Computed values

compound; symmetry; system; observed; theory; remark; result
LiC2HO2(010) slab; P-1; 9.4 Å film; -; PET-OMAD-S (machine-learned potential); -; surface energy 0.31 J/m²
TiSnTaS6; Cm; neutral missing sulfur atom (V_S) (next to 1 Ta and 2 Ti), 27-atom cell, from the pure elements; -; r²SCAN; doubtful: it includes the strain energy of another functional's geometry; formation energy 2.55 eV
W3Mo3Al2; R32; (10-10) surface, 4.0 Å film; -; HISS; -; density of states within about 0.2 eV of the Fermi level 0.422 states/eV per atom
n = 2 Ruddlesden–Popper Sr3Ti2O7; -; -; volume 12.92 Å³/atom (diffraction); r²SCAN; -; volume 13.0 Å³ per atom